Simulation summary

In experiments on LiCaAlF6 (P-31c), the volume is 11.57 Å³/atom (diffraction). With r2SCAN+D3, we obtain for LiCaAlF₆ (LiCAF) a volume of 11 Å³/atom.
Experiment gives NaBr (Fm-3m) a volume of 26.64 Å³/atom (diffraction). With OFR2, we obtain for rock-salt NaBr a volume of 25 Å³/atom.
Experimentally, BiPS4 (Ibca) has a volume of 24.13 Å³/atom (diffraction). With revTPSS, we obtain for BiPS₄ (space group Ibca, #73) a volume of 24 Å³/atom.
In the lab, KEuPSe4 (P21/m) shows a volume of 29.30 Å³/atom (173 K, diffraction). Calculations on KEuPSe₄ (space group P2₁/m, #11) with r2SCANh yield a volume of 30 Å³/atom.
In experiments on FePS3 (C2/m), the volume is 19.57 Å³/atom (diffraction). With PBE, we obtain for FePS₃ (space group C2/m, #12) a volume of 22 Å³/atom.
As measured, Cs2Hg3S4 (Ibam) has a volume of 29.19 Å³/atom (293 K, diffraction). With LAK, we obtain for Cs₂Hg₃S₄ (cesium mercury sulfide) (space group Ibam, #72) a volume of 31 Å³/atom.
Measurements on BaZn2As2 (Pnma) find a volume of 23.19 Å³/atom (diffraction). With PBE0, we obtain for α-BaZn2As2 (space group Pnma) a volume of 23 Å³/atom.
In experiments on Ag2PdO2 (Immm), the volume is 13.56 Å³/atom (diffraction). Calculations on Ag₂PdO₂ (silver palladium oxide) (space group Immm, #71) with vdW-DF2 yield a volume of 16 Å³/atom.